Simulation summary

monoclinic AlAs₃In₅P₂Sb (space group Pm, monoclinic) by PBEsol -> compression modulus 58 GPa
orthorhombic ordered In₀.₂Ga₀.₈As₀.₂Sb₀.₈(100) surface (space group Imm2, orthorhombic), film 6.5 angstroms in thickness by BEEF-vdW -> calculated minimum direct band gap 0.388 eV
rhombohedral ordered Y₂AgIn₀.₅Ga₀.₅ (space group R3̄m, rhombohedral), neutral Ga(Y) center (14-fold site), cell size N_atoms = 32 by PBEsol -> electronic density of states near the Fermi level (within about 0.4 eV) 0.733 states/eV per atom
Pt8In2P (space group P4/mmm), neutral P-on-Pt antisite (site 3 of 3), 33-atom cell, from the pure elements by HSE06 (remark: doubtful: it includes the strain energy of another functional's geometry) -> defect formation enthalpy ΔH_f 1.57 eV
tetragonal WCo₂Pt intermetallic (space group I4̄m2, tetragonal), (100) slab, film 7.3 angstroms in thickness by HSE06 -> magnetic moment per atom 0.87 μ_B/atom
tetragonal iron cobalt palladium phosphide FeCoPd₂P₂ (space group P4̄m2, tetragonal), Ag(Pd) center, sublattice concentration 1/8 by AM05 -> electronic density of states near the Fermi level (within about 0.4 eV) 0.541 states/eV per atom
tetragonal WMo₂Cr intermetallic (space group P4mm, tetragonal) by SCAN+rVV10 -> electronic density of states near the Fermi level (within about 0.4 eV) 0.560 states/eV per atom
PtNi2Si4 (space group R-3m), (11-20) surface, 7.3 Å film by PBEsol (remark: doubtful) -> electronic density of states near the Fermi level (within about 0.2 eV) 0.415 states/eV per atom
rhombohedral barium magnesium yttrium selenide Ba₃MgY₃Se₈ (space group R3̄m, rhombohedral), neutral V(Ba) center, 30-site supercell, all Δμ = 0 relative to the elemental phases by MACE-MPA-0 (machine-learned potential) -> defect formation enthalpy ΔH_f 2.34 eV
vanadium aluminum carbide MAX phase, Sb(Al) center, sublattice concentration 1/8 by HSE06 (remark: doubtful: it includes the strain energy of another functional's geometry) -> substitution energy E_sub 1.03 eV
monoclinic yttrium zinc silicide Y₃Zn₂Si₄(010) surface (space group C2/m, monoclinic), film 8.1 angstroms in thickness by r²SCAN+D3(BJ) -> WF 4.09 eV
orthorhombic Ta₁₁Nb intermetallic (space group Cmmm, orthorhombic) by HSEsol -> electronic density of states near the Fermi level (within about 0.4 eV) 1.083 states/eV per atom
orthorhombic ordered Mg₀.₅Zn₁.₅LaAl₂ (space group C222, orthorhombic), Sn(Al) center (site 1 of 3), sublattice concentration 1/12 by HSE06 -> electronic density of states near the Fermi level (within about 0.4 eV) 0.265 states/eV per atom
TiPdNiSn (space group F-43m), (110) surface, 6.6 Å film by PBEsol -> electronic density of states near the Fermi level (within about 0.2 eV) 0.977 states/eV per atom
monoclinic ordered ScIn₂Te₀.₅S₃.₅ (space group Pm, monoclinic) by r²SCAN+D3(BJ) -> avg. distance from Te to its 3 NNs 2.806 Å, avg. distance from S to its 3 NNs 2.554 Å
monoclinic niobium molybdenum arsenide Nb₃MoAs₆ (space group Cm, monoclinic) by PET-OMAD-S (machine-learned potential) -> shear modulus (VRH average) 62.49 GPa, Hill Young's modulus E_H 155.4 GPa, highest phonon frequency at q = 0 for the cell used in the calculation 308.8 cm⁻¹, excess enthalpy over a mechanical mixture of C2/m Mo₂As₃ and C2/m Nb₂As₃ -5.023 meV atom⁻¹, Hill-averaged Poisson ratio 0.243, longitudinal wave velocity of the polycrystalline aggregate 4.938 km/s
cubic Mn₂CoZn intermetallic (space group F4̄3m, cubic) by MACE-MPA-0 (machine-learned potential) -> compression modulus 134 GPa
CsCl-type MnPd, Mo(Mn) center, sublattice concentration 1/16 by r2SCAN (remark: not the ground state; doubtful) -> electronic density of states near the Fermi level (within about 0.4 eV) 0.477 states/eV per atom, spin polarization P close to the Fermi level -26.80 %, net spin magnetic moment per cell 66.56 μ_B, maximum atom-resolved spin moment 4.279 μ_B
orthorhombic silver tin titanium sulfide Ag₂SnTiS₄ (space group Pmn2₁, orthorhombic) by PET-OMat-S (machine-learned potential) -> volume per atom 24.8 A^3/atom
hexagonal scandium molybdenum arsenide Sc₆MoAs₂ (space group P6̄2m, hexagonal) by PBEsol -> compression modulus 85 GPa
Nb5S2 (space group P-1), neutral S vacancy, 28-atom cell by HSE06 -> electronic density of states near the Fermi level (within about 0.4 eV) 0.515 states/eV per atom
4H-Ag (space group P63/mmc), (10-11) surface, 9.0 Å film by HSE06 -> calculated energy band gap 0.00 eV; vs experiment: bulk Ag (Fm-3m): band gap 0 eV (a metal, no gap)
cubic CrIr₃ intermetallic (space group Pm3̄m, cubic), Ag(Cr) center, sublattice concentration 1/8 by PBEsol+DMFT -> maximum long-time d-shell magnetic moment in the paramagnetic phase 1.349 μ_B, largest equal-time local magnetic moment of any d shell 2.392 μ_B
L12 Rh₃V, In(V) center, sublattice concentration 1/8 by vdW-DF-cx (remark: doubtful: it includes the strain energy of another functional's geometry) -> substitution energy E_sub 0.93 eV